Simulation summary

r²SCAN+rVV10 gives chalcopyrite CdGeAs₂ a lattice thermal conductivity along the a axis at 300 K from the Boltzmann transport equation with r2SCAN of 7.04 W/mK, a b-axis κ_l at T = 300 K obtained by solving the BTE with the r²SCAN functional of 7.04 W/mK, a c-axis lattice thermal conductivity at 300 K from the Boltzmann transport equation with r2SCAN of 7.07 W/mK, a cutoff MFP giving half of the total lattice thermal conductivity at 300 K by the BTE with the r2SCAN meta-GGA of 233.7 nm, a lattice contribution to the thermal conductivity at 300 K (directional average, single isotope per element, r2SCAN + BTE) of 7.13 W/mK and a r2SCAN BTE 4ph share of heat-carrying phonon scattering at T = 300 K of 14.5 %. In the lab, it shows a thermal conductivity of 4.18 W/(m K) (single crystal, in the basal plane) and a thermal conductivity of 4.8 W/(m K).

r2SCAN predicts that Sr2SnO4 in P42/ncm has a lattice thermal conductivity along the a axis at 300 K from the Boltzmann transport equation with r2SCAN of 2.74 W/mK, a b-axis κ_l at T = 300 K obtained by solving the BTE with the r²SCAN functional of 2.74 W/mK, a c-axis lattice thermal conductivity at 300 K from the Boltzmann transport equation with r2SCAN of 1.68 W/mK, a cutoff MFP giving half of the total lattice thermal conductivity at 300 K by the BTE with the r2SCAN meta-GGA of 5.1 nm, a lattice contribution to the thermal conductivity at 300 K (directional average, single isotope per element, r2SCAN + BTE) of 2.40 W/mK and a r2SCAN BTE 4ph share of heat-carrying phonon scattering at T = 300 K of 13.4 %.

r2SCAN gives tetragonal copper indium gallium selenide Cu₂InGaSe₄ in I4̄2m a lattice thermal conductivity along the a axis at 300 K from the Boltzmann transport equation with r2SCAN of 7.16 W/mK, a b-axis κ_l at T = 300 K obtained by solving the BTE with the r²SCAN functional of 7.16 W/mK, a c-axis lattice thermal conductivity at 300 K from the Boltzmann transport equation with r2SCAN of 6.33 W/mK, a cutoff MFP giving half of the total lattice thermal conductivity at 300 K by the BTE with the r2SCAN meta-GGA of 208.8 nm, a lattice contribution to the thermal conductivity at 300 K (directional average, single isotope per element, r2SCAN + BTE) of 6.93 W/mK and a r2SCAN BTE 4ph share of heat-carrying phonon scattering at T = 300 K of 14.9 %.

r2SCAN predicts that monoclinic Li₄Sr₂MgSi₂N₆ in C2/m has a lattice thermal conductivity along the a axis at 300 K from the Boltzmann transport equation with r2SCAN of 2.89 W/mK, a b-axis κ_l at T = 300 K obtained by solving the BTE with the r²SCAN functional of 2.28 W/mK, a c-axis lattice thermal conductivity at 300 K from the Boltzmann transport equation with r2SCAN of 2.91 W/mK, a cutoff MFP giving half of the total lattice thermal conductivity at 300 K by the BTE with the r2SCAN meta-GGA of 11.7 nm, a lattice contribution to the thermal conductivity at 300 K (directional average, single isotope per element, r2SCAN + BTE) of 2.77 W/mK and a r2SCAN BTE 4ph share of heat-carrying phonon scattering at T = 300 K of 13.0 %.

r2SCAN predicts that tetragonal calcium lead telluride CaPbTe₂ in P4/mmm has a lattice thermal conductivity along the a axis at 300 K from the Boltzmann transport equation with r2SCAN of 2.22 W/mK, a b-axis κ_l at T = 300 K obtained by solving the BTE with the r²SCAN functional of 2.22 W/mK, a c-axis lattice thermal conductivity at 300 K from the Boltzmann transport equation with r2SCAN of 2.40 W/mK, a cutoff MFP giving half of the total lattice thermal conductivity at 300 K by the BTE with the r2SCAN meta-GGA of 7.7 nm, a lattice contribution to the thermal conductivity at 300 K (directional average, single isotope per element, r2SCAN + BTE) of 2.30 W/mK and a r2SCAN BTE 4ph share of heat-carrying phonon scattering at T = 300 K of 20.0 %.

r2SCAN gives monoclinic scandium tin telluride Sc₂SnTe₄ in C2/m a lattice thermal conductivity along the a axis at 300 K from the Boltzmann transport equation with r2SCAN of 0.85 W/mK, a b-axis κ_l at T = 300 K obtained by solving the BTE with the r²SCAN functional of 1.40 W/mK, a c-axis lattice thermal conductivity at 300 K from the Boltzmann transport equation with r2SCAN of 1.03 W/mK, a cutoff MFP giving half of the total lattice thermal conductivity at 300 K by the BTE with the r2SCAN meta-GGA of 13.6 nm, a lattice contribution to the thermal conductivity at 300 K (directional average, single isotope per element, r2SCAN + BTE) of 1.10 W/mK and a r2SCAN BTE 4ph share of heat-carrying phonon scattering at T = 300 K of 10.7 %.

r2SCAN predicts that Mg2GeO4 in Fd-3m has a lattice thermal conductivity along the a axis at 300 K from the Boltzmann transport equation with r2SCAN of 34.30 W/mK, a b-axis κ_l at T = 300 K obtained by solving the BTE with the r²SCAN functional of 34.30 W/mK, a c-axis lattice thermal conductivity at 300 K from the Boltzmann transport equation with r2SCAN of 34.30 W/mK, a cutoff MFP giving half of the total lattice thermal conductivity at 300 K by the BTE with the r2SCAN meta-GGA of 116.7 nm, a lattice contribution to the thermal conductivity at 300 K (directional average, single isotope per element, r2SCAN + BTE) of 35.82 W/mK and a r2SCAN BTE 4ph share of heat-carrying phonon scattering at T = 300 K of 2.0 %.

r²SCAN+rVV10 gives NdPdBr in P-3m1 a lattice thermal conductivity along the a axis at 300 K from the Boltzmann transport equation with r2SCAN of 1.91 W/mK, a b-axis κ_l at T = 300 K obtained by solving the BTE with the r²SCAN functional of 1.91 W/mK, a c-axis lattice thermal conductivity at 300 K from the Boltzmann transport equation with r2SCAN of 0.56 W/mK, a cutoff MFP giving half of the total lattice thermal conductivity at 300 K by the BTE with the r2SCAN meta-GGA of 9.9 nm, a lattice contribution to the thermal conductivity at 300 K (directional average, single isotope per element, r2SCAN + BTE) of 1.46 W/mK and a r2SCAN BTE 4ph share of heat-carrying phonon scattering at T = 300 K of 10.0 %.

r2SCAN predicts that trigonal copper indium aluminum oxide Cu₂InAlO₄ in P3̄m1 has a lattice thermal conductivity along the a axis at 300 K from the Boltzmann transport equation with r2SCAN of 12.44 W/mK, a b-axis κ_l at T = 300 K obtained by solving the BTE with the r²SCAN functional of 12.44 W/mK, a c-axis lattice thermal conductivity at 300 K from the Boltzmann transport equation with r2SCAN of 22.98 W/mK, a cutoff MFP giving half of the total lattice thermal conductivity at 300 K by the BTE with the r2SCAN meta-GGA of 74.1 nm, a lattice contribution to the thermal conductivity at 300 K (directional average, single isotope per element, r2SCAN + BTE) of 16.20 W/mK and a r2SCAN BTE 4ph share of heat-carrying phonon scattering at T = 300 K of 10.6 %.

r2SCAN gives monoclinic magnesium zinc sulfide Mg₂ZnS₃ in Cc a lattice thermal conductivity along the a axis at 300 K from the Boltzmann transport equation with r2SCAN of 13.50 W/mK, a b-axis κ_l at T = 300 K obtained by solving the BTE with the r²SCAN functional of 11.65 W/mK, a c-axis lattice thermal conductivity at 300 K from the Boltzmann transport equation with r2SCAN of 13.66 W/mK, a cutoff MFP giving half of the total lattice thermal conductivity at 300 K by the BTE with the r2SCAN meta-GGA of 111.5 nm, a lattice contribution to the thermal conductivity at 300 K (directional average, single isotope per element, r2SCAN + BTE) of 13.29 W/mK and a Γ_4ph/Γ_total of heat-carrying phonons (r2SCAN, 300 K) of 7.9 %.

r2SCAN gives BeZnSi2As4 in I-4 a lattice thermal conductivity along the a axis at 300 K from the Boltzmann transport equation with r2SCAN of 40.42 W/mK, a b-axis κ_l at T = 300 K obtained by solving the BTE with the r²SCAN functional of 40.42 W/mK, a c-axis lattice thermal conductivity at 300 K from the Boltzmann transport equation with r2SCAN of 36.43 W/mK, a cutoff MFP giving half of the total lattice thermal conductivity at 300 K by the BTE with the r2SCAN meta-GGA of 420.0 nm, a lattice contribution to the thermal conductivity at 300 K (directional average, single isotope per element, r2SCAN + BTE) of 40.91 W/mK and a r2SCAN BTE 4ph share of heat-carrying phonon scattering at T = 300 K of 7.9 %.

r2SCAN predicts that orthorhombic Mg₂AsN₃ in Cmc2₁ has a lattice thermal conductivity along the a axis at 300 K from the Boltzmann transport equation with r2SCAN of 39.56 W/mK, a b-axis κ_l at T = 300 K obtained by solving the BTE with the r²SCAN functional of 41.15 W/mK, a c-axis lattice thermal conductivity at 300 K from the Boltzmann transport equation with r2SCAN of 49.07 W/mK, a cutoff MFP giving half of the total lattice thermal conductivity at 300 K by the BTE with the r2SCAN meta-GGA of 137.0 nm, a lattice contribution to the thermal conductivity at 300 K (directional average, single isotope per element, r2SCAN + BTE) of 44.48 W/mK and a r2SCAN BTE 4ph share of heat-carrying phonon scattering at T = 300 K of 2.3 %.

r²SCAN+rVV10 predicts that tetragonal silver beryllium tin selenide Ag₂BeSnSe₄ in I4̄2m has a lattice thermal conductivity along the a axis at 300 K from the Boltzmann transport equation with r2SCAN of 1.05 W/mK, a b-axis κ_l at T = 300 K obtained by solving the BTE with the r²SCAN functional of 1.05 W/mK, a c-axis lattice thermal conductivity at 300 K from the Boltzmann transport equation with r2SCAN of 0.67 W/mK, a cutoff MFP giving half of the total lattice thermal conductivity at 300 K by the BTE with the r2SCAN meta-GGA of 6.4 nm, a lattice contribution to the thermal conductivity at 300 K (directional average, single isotope per element, r2SCAN + BTE) of 0.93 W/mK and a r2SCAN BTE 4ph share of heat-carrying phonon scattering at T = 300 K of 30.0 %.

r2SCAN predicts that tetragonal Hg₂GeS₄ in I4̄2m has a lattice thermal conductivity along the a axis at 300 K from the Boltzmann transport equation with r2SCAN of 0.60 W/mK, a b-axis κ_l at T = 300 K obtained by solving the BTE with the r²SCAN functional of 0.60 W/mK, a c-axis lattice thermal conductivity at 300 K from the Boltzmann transport equation with r2SCAN of 0.67 W/mK, a cutoff MFP giving half of the total lattice thermal conductivity at 300 K by the BTE with the r2SCAN meta-GGA of 23.2 nm, a lattice contribution to the thermal conductivity at 300 K (directional average, single isotope per element, r2SCAN + BTE) of 0.63 W/mK and a r2SCAN BTE 4ph share of heat-carrying phonon scattering at T = 300 K of 35.7 %.

r²SCAN+rVV10 gives orthorhombic strontium manganese sulfide Sr₂MnS₃ in Pnma (remark: without scattering by spins) a lattice thermal conductivity along the a axis at 300 K from the Boltzmann transport equation with r2SCAN of 2.33 W/mK, a b-axis κ_l at T = 300 K obtained by solving the BTE with the r²SCAN functional of 3.49 W/mK, a c-axis lattice thermal conductivity at 300 K from the Boltzmann transport equation with r2SCAN of 1.68 W/mK, a lattice contribution to the thermal conductivity at 300 K (directional average, single isotope per element, r2SCAN + BTE) of 2.51 W/mK and a lattice thermal conductivity along the most conductive direction at 300 K (BTE, r2SCAN) of 3.49 W/mK.

r2SCAN predicts that tetragonal zinc beryllium oxide Zn₃BeO₄ in I4̄2m has a lattice thermal conductivity along the a axis at 300 K from the Boltzmann transport equation with r2SCAN of 23.80 W/mK, a b-axis κ_l at T = 300 K obtained by solving the BTE with the r²SCAN functional of 23.80 W/mK, a c-axis lattice thermal conductivity at 300 K from the Boltzmann transport equation with r2SCAN of 21.67 W/mK, a cutoff MFP giving half of the total lattice thermal conductivity at 300 K by the BTE with the r2SCAN meta-GGA of 118.8 nm, a lattice contribution to the thermal conductivity at 300 K (directional average, single isotope per element, r2SCAN + BTE) of 24.86 W/mK and a r2SCAN BTE 4ph share of heat-carrying phonon scattering at T = 300 K of 6.0 %.

r2SCAN gives tetragonal aluminum molybdenum oxide Al₂MoO₆ in P4₂/mnm a lattice thermal conductivity along the a axis at 300 K from the Boltzmann transport equation with r2SCAN of 11.97 W/mK, a b-axis κ_l at T = 300 K obtained by solving the BTE with the r²SCAN functional of 11.97 W/mK, a c-axis lattice thermal conductivity at 300 K from the Boltzmann transport equation with r2SCAN of 9.72 W/mK, a cutoff MFP giving half of the total lattice thermal conductivity at 300 K by the BTE with the r2SCAN meta-GGA of 31.1 nm, a lattice contribution to the thermal conductivity at 300 K (directional average, single isotope per element, r2SCAN + BTE) of 11.41 W/mK and a r2SCAN BTE 4ph share of heat-carrying phonon scattering at T = 300 K of 5.2 %.

r2SCAN predicts that scheelite LiYF₄ has a lattice thermal conductivity along the a axis at 300 K from the Boltzmann transport equation with r2SCAN of 5.18 W/mK, a b-axis κ_l at T = 300 K obtained by solving the BTE with the r²SCAN functional of 5.18 W/mK, a c-axis lattice thermal conductivity at 300 K from the Boltzmann transport equation with r2SCAN of 6.79 W/mK, a cutoff MFP giving half of the total lattice thermal conductivity at 300 K by the BTE with the r2SCAN meta-GGA of 30.1 nm, a lattice contribution to the thermal conductivity at 300 K (directional average, single isotope per element, r2SCAN + BTE) of 5.73 W/mK and a r2SCAN BTE 4ph share of heat-carrying phonon scattering at T = 300 K of 6.9 %. As measured, LiYF4 (I41/a) has a thermal conductivity of 7.2 W/(m K) (single crystal, in the basal plane) and a thermal conductivity of 7.2 W/(m K) (along c, 300 K).

r2SCAN predicts that trigonal calcium ytterbium oxide Ca₂YbO₃ in P3̄m1 (remark: without scattering by electrons) has a lattice thermal conductivity along the a axis at 300 K from the Boltzmann transport equation with r2SCAN of 11.87 W/mK, a b-axis κ_l at T = 300 K obtained by solving the BTE with the r²SCAN functional of 11.87 W/mK, a c-axis lattice thermal conductivity at 300 K from the Boltzmann transport equation with r2SCAN of 5.06 W/mK, a lattice contribution to the thermal conductivity at 300 K (directional average, single isotope per element, r2SCAN + BTE) of 9.86 W/mK and a lattice thermal conductivity along the most conductive direction at 300 K (BTE, r2SCAN) of 11.87 W/mK.

r2SCAN gives matlockite-type SrClF in P4/nmm a lattice thermal conductivity along the a axis at 300 K from the Boltzmann transport equation with r2SCAN of 3.87 W/mK, a b-axis κ_l at T = 300 K obtained by solving the BTE with the r²SCAN functional of 3.87 W/mK, a c-axis lattice thermal conductivity at 300 K from the Boltzmann transport equation with r2SCAN of 2.08 W/mK, a cutoff MFP giving half of the total lattice thermal conductivity at 300 K by the BTE with the r2SCAN meta-GGA of 8.7 nm, a lattice contribution to the thermal conductivity at 300 K (directional average, single isotope per element, r2SCAN + BTE) of 3.30 W/mK and a r2SCAN BTE 4ph share of heat-carrying phonon scattering at T = 300 K of 9.9 %.

r²SCAN+rVV10 predicts that Li3LaBi2 in P-3m1 has a lattice thermal conductivity along the a axis at 300 K from the Boltzmann transport equation with r2SCAN of 4.61 W/mK, a b-axis κ_l at T = 300 K obtained by solving the BTE with the r²SCAN functional of 4.61 W/mK, a c-axis lattice thermal conductivity at 300 K from the Boltzmann transport equation with r2SCAN of 3.52 W/mK, a cutoff MFP giving half of the total lattice thermal conductivity at 300 K by the BTE with the r2SCAN meta-GGA of 45.7 nm, a lattice contribution to the thermal conductivity at 300 K (directional average, single isotope per element, r2SCAN + BTE) of 4.27 W/mK and a r2SCAN BTE 4ph share of heat-carrying phonon scattering at T = 300 K of 26.4 %.

r2SCAN gives monoclinic lutetium tungsten oxide Lu₂WO₆ in P2/c a lattice thermal conductivity along the a axis at 300 K from the Boltzmann transport equation with r2SCAN of 4.86 W/mK, a b-axis κ_l at T = 300 K obtained by solving the BTE with the r²SCAN functional of 5.67 W/mK, a c-axis lattice thermal conductivity at 300 K from the Boltzmann transport equation with r2SCAN of 4.90 W/mK, a cutoff MFP giving half of the total lattice thermal conductivity at 300 K by the BTE with the r2SCAN meta-GGA of 52.5 nm, a lattice contribution to the thermal conductivity at 300 K (directional average, single isotope per element, r2SCAN + BTE) of 5.08 W/mK and a r2SCAN BTE 4ph share of heat-carrying phonon scattering at T = 300 K of 4.5 %.

r2SCAN gives orthorhombic Cu₂MgSiS₄ in Pmn2₁ a lattice thermal conductivity along the a axis at 300 K from the Boltzmann transport equation with r2SCAN of 5.38 W/mK, a b-axis κ_l at T = 300 K obtained by solving the BTE with the r²SCAN functional of 4.15 W/mK, a c-axis lattice thermal conductivity at 300 K from the Boltzmann transport equation with r2SCAN of 4.99 W/mK, a cutoff MFP giving half of the total lattice thermal conductivity at 300 K by the BTE with the r2SCAN meta-GGA of 137.0 nm, a lattice contribution to the thermal conductivity at 300 K (directional average, single isotope per element, r2SCAN + BTE) of 4.87 W/mK and a r2SCAN BTE 4ph share of heat-carrying phonon scattering at T = 300 K of 11.0 %.

r²SCAN+rVV10 gives trigonal SnSiTe₃ in P3̄1m (remark: without scattering by electrons; metallic, and in good metals electrons carry most of the heat; the lattice part leaves out scattering by electrons, so may be too high) a lattice thermal conductivity along the a axis at 300 K from the Boltzmann transport equation with r2SCAN of 2.65 W/mK, a b-axis κ_l at T = 300 K obtained by solving the BTE with the r²SCAN functional of 2.65 W/mK, a c-axis lattice thermal conductivity at 300 K from the Boltzmann transport equation with r2SCAN of 0.95 W/mK and a lattice thermal conductivity along the most conductive direction at 300 K (BTE, r2SCAN) of 2.65 W/mK.